Simulation summary

formula; space group; system; theory; remark; result; measured
TaZn₇; Fm3̄m, #225; -; DFT (LDA); -; density of states N(E) averaged over approximately EF ± 0.2 eV 0.297 states/eV per atom; -
SrMg₂P₂O₈; R3̄, #148; -; DFT-HSE06; -; calculated Eg^dir 7.427 eV; -
Cs₂Ga₂As₂O; C2/m, #12; +4.5% shear strain between [100] and [010]; DFT-PBEsol; -; "E_strain 3.851 meV per atom; shear component of the stress tensor 1.058 GPa"; -
YZnGa; P6₃mc, #186; at 12 GPa; DFT-r2SCAN; -; "cell parameter a 4.242 Å; cell parameter along the c axis 6.827 Å; density 6.992 g/cm3; mean nearest-neighbor separation 2.612 Å; d_min(Y–first shell) 2.849 Å; distance from Y to its farthest first-shell neighbor 3.413 Å"; -
MgCd₂SSe₂; Cmc2₁, #36; -; DFT-r2SCAN; -; electron band mass 0.17 mₑ; -
WAlO₄; C2/m, #12; -2% biaxial strain in the (001) plane; DFT-r2SCAN; -; "E_strain 10.86 meV per atom; direction-averaged in-plane stress σip (positive for tension) -8.859 GPa"; -
cubic magnesium dioxide; -; -; DFT-HSE06; -; calculated energy gap 6.4 eV; MgO2 (Pa-3): optical gap = 4.41 eV (nanostructure, UV-Vis absorption)
V₂MoRu; Fm3̄m, #225; -; PET-OMAD-S (machine-learned potential); -; formation energy per atom -0.3 eV atom⁻¹; -
Ag₃AsSe₄; P4̄3m, #215; -; BLYP; -; calculated energy gap 0.0 eV; -
L12 zirconium trialuminide; Pm3̄m, #221; at 3 GPa; DFT-r2SCAN; -; volume 17 Å³/atom; ZrAl3 (I4/mmm) at ambient pressure: volume = 17.26 Å³/atom (diffraction)
Ca2MgY3Te3Se3; Cm; -; DFT (LDA); -; density of states N(E) averaged over approximately EF ± 0.4 eV 0.454 states/eV per atom; -
KCd2AlSe4; I-4; at 2 GPa; DFT-r2SCAN; without LO-TO splitting; highest optical phonon frequency at Γ 351 cm-1; -